Mg2Ni5CuB in I4/mmm | r2SCAN meta-GGA | formation energy: -0.20 eV per atom
LaIrAl2Si in I4mm | r2SCAN meta-GGA | formation energy: -0.91 eV per atom
FeOs2O6 in C2 | r²SCAN+U | formation energy: -1.29 eV per atom
ScHfFe4 in F-43m | DFT (PBE) | formation energy: -0.32 eV per atom
KGdGeSe4 in P2_1 | r²SCAN+rVV10 | volume: 28.3 Å³ per atom
NaAgSe in P4/nmm | HSE06 hybrid DFT | theoretical least direct gap: 1.26 eV
YCoSn in P-62m | r²SCAN+rVV10 | formation energy: -0.46 eV per atom
TlFeCl6 in R-3 | r²SCAN+U+rVV10 | volume: 23.3 Å³ per atom
Cs2MgSiO4 in Cmc2_1 | DFT (PBE) | volume: 19.7 Å³ per atom
MnSn4Te5 in Pmn21 | r2SCAN meta-GGA | volume: 33.1 Å³ per atom
Li2NiMnO4 in P2, element: Mn | PBEsol+U+V (U and V by linear response) | band gap by PBEsol+U+V: 1.48 eV
mercury(II) iodide (HgI2) in I-43m | r2SCAN meta-GGA | theoretical least direct gap: 2.16 eV; vs experimental value: HgI2 (P42/nmc): band gap 2.13 eV
Sr2Mn2O5 in Pbam, double counting: following, kelvin: 600 | PBEsol+DMFT at 600 K, paramagnetic | gap of the paramagnet by DMFT: 1.3 eV | paramagnet's largest lasting local moment along one axis by DMFT: 3.9 μB | largest instantaneous local moment along one axis by DMFT: 3.95 μB
LuHCl in R-3m | vdW-DF3-opt2 | formation energy: -1.49 eV per atom
W2BeB in Amm2 | DFT (PBE) | density: 14.71 g/cm³ | energy above competing phases: -63 meV/atom | cohesive energy: 7.06 eV/atom | states at Fermi level: 0.41 per eV per atom
Ba2Au in Pnma | r2SCAN meta-GGA | volume: 40.0 Å³ per atom
AgFe3O6 in P-31m | r²SCAN+U | volume: 12.2 Å³ per atom
CrZrF6 in I4/mmm | r²SCAN+rVV10 | formation energy: -3.50 eV per atom
BaXeF8 in I-4 | r2SCAN meta-GGA | theoretical band gap: 4.28 eV
NiZr3SbTe5 in P-1 | r2SCAN meta-GGA | formation energy: -0.86 eV per atom
MnNi2 in Fd-3m | DFT (PBE) | density: 7.89 g/cm³ | energy above competing phases: 96 meV/atom | cohesive energy: 4.50 eV/atom | states at Fermi level: 1.17 per eV per atom
U16O31 in I-43m | r²SCAN+U | formation energy: -3.63 eV per atom
Fe3Ir4Al in P4/mmm | r2SCAN meta-GGA | density: 14.87 g/cm³ | energy above competing phases: 10 meV/atom | cohesive energy: 6.17 eV/atom | states at Fermi level: 0.24 per eV per atom
MgGe2F6 in C2/c | r2SCAN meta-GGA | formation energy: -2.74 eV per atom
Ba2Mn4As2Se3 in I-4m2 | r²SCAN+rVV10 | formation energy: -1.19 eV per atom
Cs2AgNbSe4 in Fddd | DFT (PBE) | density: 4.38 g/cm³ | energy above competing phases: 14 meV/atom | cohesive energy: 3.65 eV/atom
TiV2Ni4Pt3 in Cm | r2SCAN meta-GGA | density: 12.53 g/cm³ | cohesive energy: 5.48 eV/atom | states at Fermi level: 0.553 per eV per atom
K2NiO2 in I4/mmm | r2SCAN meta-GGA | volume: 19.6 Å³ per atom; vs experimental value: volume 20.06 Å³/atom (diffraction)
Eu2(SO4)3 in C2, U: 5, valence: 3 | r²SCAN+U, with Eu³⁺ and U = 5 eV | position of the highest filled 4f level by r2SCAN+U: -4.1 eV | position of the lowest empty 4f level by r2SCAN+U: 1.7 eV
LiScO2 in I41/amd | HSE06 hybrid DFT | theoretical band gap: 5.74 eV
Cu4Au2O7 in C2 | a test of r²SCAN's magnetic order (no splitting calculated) | mean altermagnetic splitting in HSE06: 0.000 eV
As8P8Te4 in P-1 | r2SCAN meta-GGA (remark: the crystal is unstable) | energy given off on taking up O2: 5.97 eV per molecule